compound, space group, system, expt., functional, remark, calculated band gap [eV]
LuNi2B2C, I4/mmm, -, "band gap 0 eV (a metal, no gap)", r2SCAN meta-GGA, -, 0.00
B1 LaP, -, -, -, r2SCAN meta-GGA, doubtful: the gap is so narrow that the bands may be crossed or inverted, 0.11
tetragonal InGa₂P₃, "I4̄m2, no. 119", -, -, HSE06@PBE, -, 2.02
half-Heusler TiNiSn, -, -, -, SCAN, -, 0.55
trigonal BaMg₂Sb₂, "P3̄m1, no. 164", pressure: 3 GPa, -, HSE06@PBE, -, 1.28
HT-LiCoO₂, -, pressure: 6 GPa, -, PW91, -, 1.20
CdCl2-type CdBr2, R-3m, -, band gap 4.47 eV, HSE06 hybrid DFT, -, 3.75
rock-salt MgS, "Fm3̄m, no. 225", -, -, GW (G0W0@PBE), -, 4.20
rhombohedral ordered In₀.₅Ga₀.₅N, "R3̄m, no. 166", -, "In0.5Ga0.5N (alloy, wurtzite, P63mc): band gap 1.75 eV (film, 295 K, optical absorption)", HSE06@PBE, -, 1.54
tetragonal AgAl₃, "P4/mmm, no. 123", -, -, rSCAN, -, 0.00
zinc-blende BAs, -, pressure: 4 GPa, "BAs (zincblende, F-43m) at ambient pressure: band gap 1.83 eV (single crystal, UV-Vis transmission)", revPBE, -, 1.17
hexagonal LiI, "P6₃mc, no. 186", -, "LiI (P63mc): optical gap 6.12 eV (film, exciton spectrum)", GW (G0W0@PBE), -, 6.29